First-principles data

| Formula | Space group | Case | lab value | Functional | Result |
|---|---|---|---|---|---|
| ZnBe2Te3 | Cc | - | - | DD-r²SCANH with spin-orbit coupling | offset of the lowest direct gap above the band gap computed with DD-r²SCANH 0.45 eV |
| Mg2GaPN4 | Pc | - | - | DFT-r2SCAN | shear modulus G 98 GPa; Young's modulus 246 GPa |
| Ca$_{2}$MgIr$_{2}$ | Immm | - | - | DFT-r2SCAN | bulk modulus B$_{0}$ 81 GPa |
| Ba2Sr2CaTi5O15 | Pm | - | - | DFT-HSE06 | calculated bandgap 3.48 eV |
| Ta3Te2 | I4/mmm | - | - | linear response in r²SCAN | electron-phonon coupling constant λ 0.54 |
| ScSBr | Pmmn | - | - | Boltzmann equation in r²SCAN+rVV10 | mean relative phonon linewidth at room temperature (r2SCAN) 1.8 % |
| fergusonite LaNbO$_{4}$ | - | - | band gap 4.35 eV (monoclinic fergusonite, powder, UV-vis diffuse reflectance), density 5.906 g/cm³ (monoclinic, powder, X-ray density, XRD unit cell) | r²SCANh | calculated minimum direct band gap 5.28 eV; calculated SOC-corrected band gap 5.19 eV; volumetric mass density 5.89 g/cm3; decomposition energy ΔE$_{d}$ (compound minus competing phases) -86 meV per atom |
| ZnBe$_{2}$Se$_{3}$ | Cc | (101) face | - | r²SCAN+rVV10 | γ$_{surf}$ 0.64 J/m^2 |
| ordered Hg$_{0.5}$Zn$_{0.5}$Se$_{0.5}$S$_{0.5}$ | R3m | element: Hg | - | r²SCAN, harmonic | r2SCAN frequency of the lowest optical mode at Γ (negative values denote imaginary frequencies) 34 cm-1; r2SCAN maximum zone-center phonon frequency without the nonanalytic correction 294 cm-1; lowest r2SCAN phonon frequency at zone-boundary points q = G/2 (negative if imaginary) 21 cm-1; frequency of the most unstable phonon mode from r2SCAN (negative, or 0 if all modes are stable) 0 cm-1; maximum phonon frequency (r2SCAN) 322 cm-1; mean vibrational frequency from the r²SCAN functional 151 cm-1 |
| alpha-MnMoO$_{4}$ | C2/m | - | - | r²SCAN+U, with HSE06's ε∞ | highest phonon frequency at Γ with the non-analytical term correction 992 cm-1 |
| skutterudite CeRu4As12 | - | - | - | DFT-r2SCAN | net magnetic moment μ 0.00 Bohr magnetons per atom |
| ordered Mg$_{0.25}$Zn$_{0.75}$S | P$\bar{4}$3m | - | - | an independent-particle absorption spectrum (r²SCAN, shifted to HSE06's gap) | calculated absorption onset offset E$_{onset}$ − E$_{g}$ 0.02 eV; birefringence at 589 nm 0.000; 589 nm refractive index 2.28 |